First-principles data

compound, space group, system, method, remark, cell volume per atom [A^3/atom], experiment
Be2Zn3S4Te, R3m, -, DFT (PBEsol), -, 18.7, -
Mo3B4, Immm, -, DFT (r2SCAN), -, 9.6, -
cinnabar (HgS), -, -, r2SCAN+D3(BJ), -, 24.1, volume = 23.55 Å³/atom (diffraction)
Cr3Si-type Nb3Sb, -, -1.2% biaxial strain in the (110) plane, PET-MAD-S 1.6 (machine-learned potential), -, 18.2, unstrained Nb3Sb (Pm-3n): volume = 18.24 Å³/atom (diffraction)
InAlTe3, Cmc21, -, rVV10, -, 33.6, -
Ta2RhCu, P4/mmm, -, DFT (PBEsol), -, 15.0, -
Zr3N2, R-3m, at 3 GPa, hybrid DFT (HSE06), -, 14.2, -
ordered SbSi0.75Ge0.25S, I-42m, -, rVV10, -, 22.2, -
BaSnF6, R-3m, +2% uniaxial strain along [11-20], DFT (PBEsol), -, 15.2, -
AuInTe2, P1, -0.8% biaxial strain in the (001) plane, DFT (r2SCAN), -, 32.3, -
K2TlCl3, Immm, +1.5% biaxial strain in the (100) plane, SevenNet-0 (machine-learned potential), -, 33.5, -
TaMoCo6, P4/mmm, -, r2SCAN+rVV10, -, 11.4, -
ordered NbSe0.25S0.75, P-6m2, -, DFT (PBEsol), -, 15.7, -
RuCoNiAl3, P3m1, -, DFT (r2SCAN), -, 12.1, -
ScFe4Au, F-43m, -, MACE-MPA-0 (machine-learned potential), -, 14.0, -
ZrNbAlC, P-3m1, -, DFT (r2SCAN), -, 15.9, -
CuBiSe2, R3m, -, DFT (PBEsol), -, 26.6, -
SrPd2As2, I4/mmm, -, MACE-MPA-0 (machine-learned potential), -, 20.3, -
ordered Ga1.5Al0.5NSb, R3m, -, HISS, -, 18.8, -
CrCdAlF6, P312, -, r2SCAN+rVV10, doubtful: it relaxed to a cell whose proportions differ from the given one's by over 8%, 15.0, -
ordered Cd0.5Mg0.5S0.5Se0.5, Pmm2, -, PET-MAD-S 1.6 (machine-learned potential), -, 25.7, -
KCdSb, P4/nmm, -, PET-OMAD-S (machine-learned potential), -, 31.0, -
IrPt4, I4/m, +1% uniaxial strain along [110], DFT (PBEsol), -, 14.9, -
Ba3Sb2O8, R-3m, -, DFT (PBEsol), -, 17.2, -
NbRuCuAl, F-43m, -, DFT (LDA), -, 13.9, -
Zr2VMo2, R-3m, -, HISS, -, 17.6, -
Ga2AsSb, Pmn21, -, DFT (PBEsol), -, 25.5, -
GaAl4P4As, R3m, -, r2SCAN+SOC, -, 20.9, -
MgCd2SeSTe, Cm, -, DFT (r2SCAN), -, 28.8, -
ordered LaZn1.5Hg1.5Si, C2, -, SOGGA, -, 20.1, -
orthorhombic NiGe, Pnma, -2% biaxial strain in the (001) plane, DFT (PBEsol), -, 12.9, unstrained NiGe (Pnma): volume = 13.40 Å³/atom (diffraction)
CdSiN2, I-42d, at 15 GPa, PET-OMat-S (machine-learned potential), -, 11.2, -